{"compound": "CuGaO2", "space_group": "Pna21", "system": "-2.4% uniaxial strain along [001], other dimensions held", "method": "mBEEF", "median ħω of optical transitions [eV]": 4.262}
{"compound": "RbCoO2", "space_group": "P63/mmc", "method": "r2SCAN", "direction-averaged hole mass m_h (harmonic mean) [mₑ]": 4.301, "VRH shear modulus G [GPa]": 85.15, "aggregate Young's modulus Y (VRH) [GPa]": 212.6, "C11 [GPa]": 297.4, "C12 [GPa]": 85.40}
{"compound": "tetragonal FeCo4Zn2Sn", "space_group": "P4/mmm, No. 123", "method": "MACE-MPA-0 (machine-learned potential)", "VRH shear modulus G [GPa]": 59.85, "aggregate Young's modulus Y (VRH) [GPa]": 161.0, "C11 [GPa]": 288.4, "C12 [GPa]": 74.30, "C13 [GPa]": 160.3, "C33 [GPa]": 195.4}
{"compound": "ZrCrNi4Te6", "space_group": "Pm", "system": "on the lattice of ZrTiNi4Te6", "method": "rev-vdW-DF2", "total magnetic moment per atom [Bohr magnetons per atom]": 0.08}
{"compound": "triclinic C8H8N18O8", "space_group": "P-1, No. 2", "system": "+2% (001) biaxial strain, out-of-plane dimension fixed", "method": "rVV10", "direction-averaged hole mass m_h (harmonic mean) [mₑ]": 5.329, "total energy per atom referenced to zero strain [meV per atom]": 1.260, "average of the two in-plane principal stresses (tension taken as positive) [GPa]": 0.930}
{"compound": "monoclinic Sn2S2SeTe", "space_group": "P2_1/m, No. 11", "method": "PET-OMat-S (machine-learned potential)", "remark": "doubtful: it relaxed to a cell whose proportions differ from the given one's by over 8%; without LO-TO splitting", "maximum zone-center phonon frequency (no LO-TO splitting) [cm⁻¹]": 291}
{"compound": "hexagonal DyZnSi", "space_group": "P-6m2, No. 187", "method": "SCAN+rVV10", "total magnetic moment per atom [Bohr magnetons per atom]": 1.70}
{"compound": "trigonal MgAg2C2O6", "space_group": "P-3, No. 147", "method": "mBEEF", "remark": "doubtful: it includes the strain energy of another functional's geometry", "formation energy per atom [eV/atom]": -1.47}
{"compound": "triclinic C18H10S4", "space_group": "P-1, No. 2", "method": "r²SCAN+D3(BJ)", "theoretical minimum vertical band gap [eV]": 1.214}
{"compound": "monoclinic C2H8N2", "space_group": "P2_1/c, No. 14", "system": "at a pressure of 2 GPa", "method": "r²SCAN+D3(BJ)", "effective mass of electrons [mₑ]": 0.59}
{"compound": "triclinic C16H10ZnN4O2", "space_group": "P-1, No. 2", "system": "at a pressure of 2 GPa", "method": "r2SCAN", "theoretical band gap [eV]": 2.57}
{"compound": "Ca2Cu3PdGe2P2", "space_group": "C2", "method": "BEEF-vdW", "average DOS within approximately ±0.2 eV of the Fermi level [states/eV per atom]": 0.270}
{"compound": "Ba2InP2", "space_group": "Cmc21", "system": "+1.5% biaxial strain in the (001) plane", "method": "r²SCAN+rVV10", "remark": "doubtful", "average DOS within approximately ±0.2 eV of the Fermi level [states/eV per atom]": 0.294}
{"compound": "rhombohedral Sc2Ru3Co", "space_group": "R-3m, No. 166", "system": "-1% strain applied along the [0001] axis", "method": "PBEsol", "total energy per atom referenced to zero strain [meV per atom]": 1.213, "uniaxial stress σ (positive in tension) [GPa]": -2.460}
{"compound": "orthorhombic MgGeO3", "space_group": "Pbca, No. 61", "system": "biaxial ε_∥ = -2.25%, (001) plane", "method": "HSE06", "effective mass of electrons [mₑ]": 0.39}
{"compound": "IrRhSi2", "space_group": "P21/m", "method": "PBEsol", "average volume per atom [Å3/atom]": 13.8}
{"compound": "monoclinic Ti2HfMoC4", "space_group": "C2/m, No. 12", "method": "PBEsol", "formation energy per atom [eV/atom]": -0.73}
{"compound": "tetragonal La5PSb4", "space_group": "I4/mmm, No. 139", "method": "PBEsol", "formation energy per atom [eV/atom]": -1.28}
{"compound": "trigonal Cu2FeAlO4", "space_group": "P-3m1, No. 164", "system": "biaxial ε_∥ = +3%, (10-10) plane", "method": "PBEsol", "total magnetic moment per atom [Bohr magnetons per atom]": 0.12}
{"compound": "ZnSnP14", "space_group": "Pnma", "system": "-1.5% uniaxial strain along [010]", "method": "HSE06", "theoretical band gap [eV]": 1.84, "measured": "unstrained ZnSnP14 (Pnma): band gap = 1.6 eV"}
{"compound": "trigonal VSnS3Se", "space_group": "P3m1, No. 156", "method": "PBEsol+SOC", "remark": "doubtful: the run may have ended in a false, metastable or unconverged electronic or spin state", "total magnetic moment per atom [Bohr magnetons per atom]": 0.13}
{"compound": "orthorhombic V2SSe3", "space_group": "Pmn2_1, No. 31", "system": "+3% (001) biaxial strain, out-of-plane dimension fixed", "method": "rev-vdW-DF2", "spin polarisation in the vicinity of the Fermi level [%]": 18.38, "maximum local spin moment [Bohr magnetons]": 0.803, "total energy per atom referenced to zero strain [meV per atom]": 13.97, "average of the two in-plane principal stresses (tension taken as positive) [GPa]": 3.816}
{"compound": "In4GaSb5", "space_group": "R-3m", "method": "PBEsol", "average DOS within approximately ±0.2 eV of the Fermi level [states/eV per atom]": 0.571}
{"compound": "CuS2C2O6F6", "space_group": "P-1", "system": "-1% uniaxial strain along [010]", "method": "HLE16", "maximum local spin moment [Bohr magnetons]": 0.565}